Simulation summary

At the PBE+D3 level, hcp Li [P63/mmc] (+3.6% biaxial strain in the (11-20) plane) (remark: without LO-TO splitting) shows a highest phonon wavenumber at q = 0 (without LO–TO splitting) of 312 1/cm.
According to AM05, rutile SnO2 [P42/mnm] (+2% biaxial strain in the (110) plane, other dimensions held) (remark: without LO-TO splitting) has a highest phonon wavenumber at q = 0 (without LO–TO splitting) of 701 1/cm. In experiments on unstrained SnO2 (rutile, P42/mnm), the highest zone-centre phonon is 782 cm⁻¹ (single crystal, B2g).
According to DFT (LDA), phenacite-type Ge$_{3}$N$_{4}$ (remark: without LO-TO splitting) has a highest phonon wavenumber at q = 0 (without LO–TO splitting) of 913 1/cm. Experimentally, Ge3N4 (Fd-3m) has a highest zone-centre phonon of 854 cm⁻¹ (polycrystal, Raman).
According to DFT (PBEsol), ordered AlP$_{0.5}$As$_{0.5}$ [R3m, #160] (+1.2% biaxial strain in the (0001) plane) (remark: without LO-TO splitting) has a highest phonon wavenumber at q = 0 (without LO–TO splitting) of 412 1/cm.
At the SevenNet-l3i5 (machine-learned potential) level, a sheet of ordered W$_{0.5}$Mo$_{0.5}$Te$_{2}$ (+1% biaxial strain in its plane) (remark: without LO-TO splitting) shows a highest phonon wavenumber at q = 0 (without LO–TO splitting) of 259 1/cm.
According to MACE-MPA-0 (machine-learned potential), BaAl2TiO6 [R32] (remark: without LO-TO splitting) has a highest phonon wavenumber at q = 0 (without LO–TO splitting) of 769 1/cm.
At the DFT (PBE) level, CaSb$_{2}$Zn$_{2}$ [P-3m1, #164] (remark: without LO-TO splitting) shows a highest phonon wavenumber at q = 0 (without LO–TO splitting) of 189 1/cm.
According to PET-OMat-S (machine-learned potential), VWN2 [P-3m1] (remark: without LO-TO splitting) has a highest phonon wavenumber at q = 0 (without LO–TO splitting) of 576 1/cm.
At the DFT (r2SCAN) level, rock-salt CaTe [Fm-3m, #225] (+1% uniaxial strain along [001]) (remark: without LO-TO splitting) shows a highest phonon wavenumber at q = 0 (without LO–TO splitting) of 162 1/cm.
At the DFT (PBEsol) level, rock-salt LuS (remark: without LO-TO splitting) shows a highest phonon wavenumber at q = 0 (without LO–TO splitting) of 293 1/cm.
At the DFT (PBEsol) level, 4H-SiC [P63mc] (+2.4% uniaxial strain along [1-100], other dimensions held) (remark: without LO-TO splitting) shows a highest phonon wavenumber at q = 0 (without LO–TO splitting) of 893 1/cm. Experiment gives unstrained SiC (3C (zinc blende), F-43m) a highest zone-centre phonon of 797.5 cm⁻¹ (292 K, FTIR reflectance).
At the MACE-MPA-0 (machine-learned potential) level, AsBrCrLi [P3m1, #156] (on the lattice of LiCrAsI) (remark: without LO-TO splitting) shows a highest phonon wavenumber at q = 0 (without LO–TO splitting) of 255 1/cm.